Simulation summary

When Pt₃ZnO₆ (Cmmm) is calculated with HSEsol, the calculated minimum direct band gap is 1.229 eV.
We ran BEEF-vdW on Cs₂GeCl₅I (I4mm) ((110) biaxial strain, ε = +1.5%) and found that its average volume per atom is 37 A^3/atom.
We ran PET-OMat-S (machine-learned potential) on AgCuIn₂Se₄ (I4̄2m) and found that its GH is 16.59 GPa, its polycrystalline Young's modulus (Hill) is 44.71 GPa, its C11 is 62.21 GPa, its C12 is 43.77 GPa, its C13 is 41.88 GPa and its C33 is 60.83 GPa.
We ran HSE06+D3(BJ) on ordered Bi₂Te₂Se₀.₅S₀.₅ (P2/m) and found that its average volume per atom is 30 A^3/atom.
We ran r2SCAN on BaRhGe₃ (Fmm2) and found that its calculated band gap Eg is 0.0 eV.
We ran rVV10 on HfTi₂S₆ (P3̄1m) (remark: without LO-TO splitting) and found that its highest-frequency Γ mode without LO–TO splitting is 332 cm-1.
We ran BEEF-vdW on Sc₆BiAs₂Se₃ (C2/m) and found that its heat of formation is -1.3 eV per atom.
When ordered In₁.₅Ga₀.₅NAs (Amm2) is calculated with vdW-DF2, the average volume per atom is 23 A^3/atom.
When Mg6PtGa2 (P-62m) is calculated with PBEsol, the electronic density of states near the Fermi level (within about 0.2 eV) is 0.333 states/eV per atom.
We ran GFN1-xTB (tight binding) on Bi₃AsSe₆ (R3m) (remark: without LO-TO splitting) and found that its highest-frequency Γ mode without LO–TO splitting is 242 cm-1.
When BaSnWO₆ (P312) is calculated with MACE-MPA-0 (machine-learned potential), the C44 is 28.67 GPa, the Poisson's ratio (Voigt–Reuss–Hill average) is 0.306, the speed of sound (longitudinal, polycrystalline) is 4.655 km s⁻¹, the aggregate shear-wave velocity VS is 2.461 km s⁻¹ and the Debye temperature from elastic constants is 321.4 K.
We ran PBEsol on In2MnZnF6 (Fm-3m) (+2% biaxial strain in the (110) plane, other dimensions held) and found that its maximum spin magnetic moment on a single atom is 4.353 μB, its strain-induced change in total energy is 5.834 meV/atom and its average in-plane normal stress (+ tensile, − compressive) is 3.088 GPa.
When TiAuIn₂ (P4/mmm) is calculated with vdW-DF3-opt1, the average volume per atom is 19 A^3/atom.
When SnP3 (Pmm2) (on the lattice of SnAs3) is calculated with WC (remark: doubtful), the Fermi-surface average of vF is 5.500 10⁵ m/s.
We ran r2SCAN on FeF4 (Cmmm) (+0.75% uniaxial strain along [100]) (remark: not the ground state) and found that its maximum spin magnetic moment on a single atom is 3.191 μB.
When Hf₂Pb (I4/mmm) is calculated with PBEsol, the average volume per atom is 22 A^3/atom.
When Cs3OI (Pm-3m) (on the lattice of Rb3OI) is calculated with HSE06, the calculated minimum direct band gap is 1.664 eV.
When B2 RuAl (Pm-3m) (+1.5% biaxial strain in the (110) plane) is calculated with HSE06, the average volume per atom is 13 A^3/atom. In the lab, unstrained RuAl (Pm-3m) shows a volume of 13.39 Å³/atom (diffraction).
We ran MS-PBEl on Ni3PdGa8 (Pm-3m) and found that its heat of formation is -0.4 eV per atom.
When CaZn5Te6 (P3m1) is calculated with r2SCAN, the heat of formation is -0.7 eV per atom.
When CdTl₄P₄S (R3m) (pressure: 1.5 GPa) is calculated with SevenNet-l3i5 (machine-learned potential) (remark: without LO-TO splitting), the highest-frequency Γ mode without LO–TO splitting is 312 cm-1.
When PtAg2 (Cmcm) is calculated with TM (remark: doubtful: it includes the strain energy of another functional's geometry), the heat of formation is 0.0 eV per atom.
When BaEu₄Li (P4/mmm) is calculated with PBEsol, the C13 is 11.40 GPa, the C33 is 20.90 GPa, the C44 is 14.98 GPa, the maximum spin magnetic moment on a single atom is 7.327 μB, the Poisson's ratio (Voigt–Reuss–Hill average) is 0.218 and the speed of sound (longitudinal, polycrystalline) is 2.243 km s⁻¹.
When AgSn (I41/amd) is calculated with HSE06, the electronic density of states near the Fermi level (within about 0.2 eV) is 0.321 states/eV per atom and the Fermi-surface average of vF is 10.39 10⁵ m/s.